According to DFT (PBEsol), InYK2O4 (P2/m, no. 10) has a static dielectric constant of 13. At the r2SCAN meta-GGA level, Ti6Ta3ZrHf2 (Cmmm, no. 65) shows a density of states within about 0.4 eV of the Fermi level of 1.368 states/eV per atom. At the r2SCAN meta-GGA level, Sn2Ag4S2Te3Se (P1, no. 1) shows a formation energy of -0.2 eV per atom. At the r2SCAN meta-GGA level, AlTiSe (P4/nmm, no. 129) (at the lattice parameters of ZrAlSe) (remark: without LO-TO splitting) shows a highest zone-center phonon frequency of 378 cm⁻¹. According to B3LYP, GaCuSeS (Cc, no. 9) has a computed band gap of 2.0 eV. When GaCuSeS (I-42d) is measured, the band gap is 2.08 eV (experimental value quoted from Samanta). At the mBEEF level, MgLuPt2Al2 (P-3m1) shows a volume of 17 Å³ per atom. At the PET-MAD-S 1.6 (machine-learned potential) level, AlGaInBAs2N2 (P1, no. 1) shows a volume of 16 Å³ per atom. At the DFT (PBEsol) level, Al2InP3 (Cc, no. 9) shows a mean electronic relative permittivity of 9.109 and a long-wavelength refractive index (mean over directions) of 3.018. At the DFT (PBEsol) level, ZrTiGe2O8 (Immm) shows a volume of 11 Å³ per atom. According to HSE06 hybrid DFT, W2AgRh (Pmm2) (on the lattice of W2IrRh) has a computed band gap of 0.0 eV. According to r2SCAN meta-GGA, Al2B4N5As (R3) has a volume of 9 Å³ per atom. According to r2SCAN-L, PbBeSb2 (I-42d, no. 122) (biaxial ε∥ = +1%, (100) plane) has a density of states within about 0.2 eV of the Fermi level of 0.119 states/eV per atom, an energy relative to the unstrained cell of 1.224 meV/atom and a mean in-plane stress, positive in tension of 0.643 GPa. At the DFT (PBEsol) level, CuAgCoTi (P4mm, no. 99) (P = 2 GPa) shows a resistivity times mean free path, ρλ (in the basal plane) of 9.688 10⁻¹⁶ Ω m² and a resistivity times mean free path, ρλ (along c) of 18.39 10⁻¹⁶ Ω m². At the HSE06 hybrid DFT level, PtFeSi2 (P4/mmm, no. 123) (remark: without LO-TO splitting) shows a highest zone-center phonon frequency of 284 cm⁻¹. According to HSE06+D3, H5NCl2 (Imm2, no. 44) (P = 4 GPa) has a computed band gap of 7.4 eV. According to HSE06 hybrid DFT, Ni3Pb (P63/mmc) has a volume of 13 Å³ per atom. According to HSE06 hybrid DFT, K2CaZnSTe2 (Cm) has a computed smallest direct gap of 2.942 eV. At the SevenNet-0 (machine-learned potential) level, YMgNO (Pmc2_1, no. 26) shows a shear modulus (Hill average) of 40.60 GPa, a Young's modulus (Hill average) of 108.9 GPa, a Poisson's ratio (Hill average) of 0.341, a longitudinal speed of sound in a polycrystal of 6.488 km/s, a transverse speed of sound in a polycrystal of 3.188 km/s and an elastic Debye temperature of 433.3 K. According to DFT (PBEsol), ZnCd3Te4 (Amm2, no. 38) has a formation energy of -0.4 eV per atom. At the r2SCAN meta-GGA level, Ca2CdZn3Te6 (P3m1) shows a volume of 34 Å³ per atom. According to DFT (PBEsol), SnSi2Ge2 (Cm, no. 8) (remark: without LO-TO splitting) has a highest zone-center phonon frequency of 395 cm⁻¹. At the PET-OMat-S (machine-learned potential) level, PdIr3Y4 (P4/mmm, no. 123) shows a shear modulus (Hill average) of 27.23 GPa, a Young's modulus (Hill average) of 75.68 GPa, an elastic constant C11 of 160.7 GPa, an elastic constant C12 of 70.96 GPa, an elastic constant C13 of 108.2 GPa and an elastic constant C33 of 131.7 GPa. At the DFT (PBEsol) level, GeSnTeSe (Cm, no. 8) shows an elastic Debye temperature of 197.2 K. According to DFT (PBEsol), Heusler Fe2MnSi (under uniaxial strain of +1.5% in the [001] direction, other dimensions fixed) has a density of states within about 0.2 eV of the Fermi level of 0.985 states/eV per atom, a mean Fermi velocity of 1.334 10⁵ m/s, a spin polarisation near the Fermi level of 97.86 %, a largest spin moment on one atom of 2.438 μB, an energy relative to the unstrained cell of 1.911 meV/atom and a uniaxial stress, positive in tension of 4.061 GPa.